We ran DFT-PBEsol on NiAg3 in Pm-3m (remark: doubtful) and found that its electronic density of states near the Fermi level (within about 0.2 eV) is 0.528 states/eV per atom. When a 2D sheet of NbOBrI in C2, No. 5 (1 monolayer) is calculated with r2SCAN+rVV10, the calculated band gap E_g is 1.15 eV. When lanthanum aluminum oxide (LaAlO3) in I4/mcm, No. 140 is calculated with DFT-PBE, the static k value is 29.7. Experimentally, LaAlO3 (phase not stated) has a static permittivity of 24. When the (11-20) surface of In2GaAs3 in P3m1 (4.2 Å film) is calculated with DFT-PBEsol, the conduction band minimum below the vacuum level is 3.66 eV. When the (110) face of NiW intermetallic in P4/mmm, No. 123 (film thickness 11.2 Å) is calculated with DFT-r2SCAN, the specific surface energy is 2.98 J/m^2. We ran DFT-PBEsol on the (100) face of LaIrGe3 (lanthanum iridium germanide) in I4mm, No. 107 (film thickness 6.6 Å) and found that its calculated band gap E_g is 0.00 eV. Measurements on bulk LaIrGe3 (I4mm) find a band gap of 0 eV (a metal, no gap). We ran DFT-PBEsol on the (10-10) face of 4H-carborundum (H-terminated 5.4 Å slab) and found that its conduction band minimum below the vacuum level is 2.04 eV. When spinel CdCr2Se4 in Fd-3m is calculated with DFT-PBEsol, the arithmetic mean of the Voigt and Reuss shear moduli is 25.77 GPa, the E_Hill is 69.45 GPa, the elastic tensor component C11 is 98.95 GPa, the elastic tensor component C12 is 64.32 GPa, the elastic tensor component C44 is 33.64 GPa and the maximum local spin moment is 2.796 μB. We ran DFT-PBEsol on the (11-20) face of LiNbO3-type lithium metatantalate (film thickness 5.1 Å) and found that its calculated band gap E_g is 3.93 eV. As measured, bulk LiTaO3 (R3c) has a band gap of 4.8 eV. When a 2D sheet of cadmium diiodide (CdI2) in R-3m, No. 166 (thickness of 3 layers) is calculated with PBE+D3(BJ), the conduction band minimum below the vacuum level is 3.95 eV. We ran DFT-PBE on a neutral Si antisite on the Sn site in ordered Sn0.5Si0.5O2 in Cmmm, No. 65 (cell size N_atoms = 24) and found that its mean radial displacement of the defect's first coordination shell (positive outward) is -0.168 Å and its maximum displacement of a host atom from its unrelaxed position is 0.241 Å. We ran DFT-PBEsol on the (11-20) surface of MgCd2ZnS4 in P3m1 (6.0 Å film) and found that its specific surface energy is 0.46 J/m^2.